monoclinic CsBSe<sub>3</sub> in P2<sub>1</sub>/c | DFT-PBEsol | V/N: 28.3 Å3/atom; vs lab value: volume = 28.56 Å³/atom (diffraction)
rhombohedral PtAuCd<sub>2</sub>Ge<sub>2</sub> in R-3m | SevenNet-l3i5 (machine-learned potential) | V/N: 21.9 Å3/atom
fluorite-type LuH<sub>2</sub> | PET-OMat-S (machine-learned potential) | V/N: 10.5 Å3/atom; vs lab value: volume = 10.62 Å³/atom (diffraction)
tetragonal Cs<sub>2</sub>InBiBrCl<sub>5</sub> in I4mm, [001] axis strained uniaxially by -1.5% | PET-OMat-S (machine-learned potential) | V/N: 38.9 Å3/atom
hexagonal Co<sub>2</sub>CO in P-6m2 | PBEsol+U (remark: doubtful) | V/N: 8.5 Å3/atom
trigonal Cd<sub>5</sub>HgSe<sub>6</sub> in P-3m1, pressure: 1 GPa | MACE-MPA-0 (machine-learned potential) | V/N: 23.5 Å3/atom
Al2GaInP4 in Pmm2 | MACE-MPA-0+D3(BJ) (machine-learned potential) | V/N: 21.5 Å3/atom
3C-SiC, +2% biaxial strain parallel to (111) | DFT-r2SCAN | V/N: 10.8 Å3/atom; vs lab value: unstrained SiC (F-43m): volume = 10.35 Å³/atom (diffraction)